First-principles data

DFT-LDA gives the (111) face of cuprous oxide (Cu2O) (Pn-3m, no. 224) (4.9 Å film) an ionisation energy of 5.6 eV. Experimentally, it has an ionisation energy of 5.62 eV (cuprite, simple cubic, (111) face, 300 K, photoemission with 6 eV laser light).